First-principles data

At the DFT (LDA) level, LaTiO2S [P4/mmm] (at 8 GPa) shows a density of states within about 0.2 eV of the Fermi level of 0.338 states/eV per atom.
At the DFT-PBEsol level, In3GaP3Sb [Pm] (under uniaxial strain of -1% in the [010] direction) shows a theoretical band gap of 0.0 eV.
According to MACE-MPA-0 (machine-learned potential), LiPt2Sn [P63/mmc] ((0001) in-plane biaxial strain of +1.5%) has an energy relative to the unstrained cell of 4.948 meV/atom and a mean in-plane stress, positive in tension of 2.910 GPa.
Measurements on unstrained CuAlO2 (R-3m) find a static permittivity of 9.3 (single crystal, in the basal plane, infrared reflectance and fringe fit). According to DFT-PBEsol, delafossite copper aluminum oxide [R-3m] ((0001) plane strained biaxially by +1.6%, remaining dimensions unchanged) has a static permittivity of 10.
At the PBE+U level, Rb2V3O8 [P4bm] shows a largest spin moment on one atom of 1.020 μB.
At the DFT-r2SCAN level, CrMoN2 [P-3m1] (at 4 GPa) (remark: doubtful) shows a density of states within about 0.2 eV of the Fermi level of 0.629 states/eV per atom and a mean Fermi velocity of 4.643 10⁵ m/s.
At the WC level, half-Heusler TaFeSb shows a hole mass (harmonic mean over directions) of 0.932 m_e.
According to PBE+D3(BJ), B1 strontium selenide (uniaxial ε_[001] = +2.4%, ε_⊥ = 0) (remark: doubtful) has a mean electron mass of 0.39 m_e.
Experiment gives unstrained SiC (F-43m) a volume of 10.35 Å³/atom (diffraction). According to SevenNet-l3i5 (machine-learned potential), 3C-silicon carbide (under uniaxial strain of -1.5% in the [110] direction) has a volume of 10 Å³/atom.
Experiment gives unstrained ZrCo2 (Fd-3m) a volume of 13.89 Å³/atom (diffraction). At the DFT-PBEsol level, ZrCo2 [Fd-3m] ((001) in-plane biaxial strain of +1%) shows a volume of 13 Å³/atom.
At the PBE+D3(BJ) level, WMoSSe3 [P3m1] (-1.6% uniaxial strain along [11-20]) shows a volume of 19 Å³/atom.
According to DFT-r2SCAN, Cu3NbSe3S [R3m] has a mean electron mass of 1.10 m_e.
According to PET-OMAD-S (machine-learned potential), a sheet of TaWS3Se (+2% uniaxial strain in its plane, at right angles to a shortest lattice vector) has an energy relative to the unstrained cell of 3.515 meV/atom and a uniaxial stress, positive in tension of 1.836 N/m.
According to MACE-MPA-0 (machine-learned potential), MnFePt2 [Pmmm] (under uniaxial strain of +1.6% in the [010] direction) has an energy relative to the unstrained cell of 0.444 meV/atom and a uniaxial stress, positive in tension of 0.686 GPa.
As measured, unstrained In2O3 (R-3c) has a volume of 12.61 Å³/atom (diffraction). At the DFT-PBEsol level, corundum-type In2O3 [R-3c] (-1% biaxial strain in the (0001) plane) shows a volume of 13 Å³/atom.
At the DFT-PBEsol level, HgCdSTe [P3m1] (uniaxial ε_[11-20] = +1.5%, ε_⊥ = 0) shows an energy relative to the unstrained cell of 1.166 meV/atom and a uniaxial stress, positive in tension of 0.988 GPa.
According to DFT-r2SCAN, Rb2Au2I5Cl [Cm] ((100) plane strained biaxially by -3%, remaining dimensions unchanged) has a mean distance to the nearest neighbour of 2.757 Å, a shortest distance from Cl to its first shell of neighbours of 2.352 Å and a longest distance from Cl to its first shell of neighbours of 2.352 Å.
At the DFT-PBEsol level, TiNbAl6 [P4/mmm] shows a density of 4.023 g/cm³, a mean distance to the nearest neighbour of 2.698 Å, a lattice constant a of 3.816 Å, a lattice constant c of 8.580 Å and a mean distance from the Nb site to its 12 nearest neighbours of 2.821 Å.
According to DFT-r2SCAN, MgVPBr [P4/mmm] has a net moment of 0.0 μB/atom.
According to DFT-PBEsol, InGa2N3 [P3m1] ((0001) in-plane biaxial strain of +2%) has a volume of 13 Å³/atom.
According to PET-MAD-S 1.6 (machine-learned potential), a sheet of GeSe2 (+1.6% biaxial strain in its plane) has an energy relative to the unstrained cell of 5.712 meV/atom and a mean in-plane stress, positive in tension of 1.471 N/m.
At the r2SCAN+rVV10 level, ordered NbAs0.25P0.75 [Cm] ((001) in-plane biaxial strain of +3%) (remark: doubtful) shows a density of states within about 0.2 eV of the Fermi level of 0.130 states/eV per atom.
According to DFT-r2SCAN, AgCuPdAl [F-43m] has a theoretical band gap of 0.0 eV.
At the DFT-PBEsol level, ordered Ta0.25Nb0.75N [Pmm2] shows a density of 10.04 g/cm³, a mean distance to the nearest neighbour of 2.206 Å, a lattice constant a of 2.886 Å, a lattice constant b of 2.887 Å, a lattice constant c of 10.23 Å and a mean distance from the N site to its 6 nearest neighbours of 2.220 Å.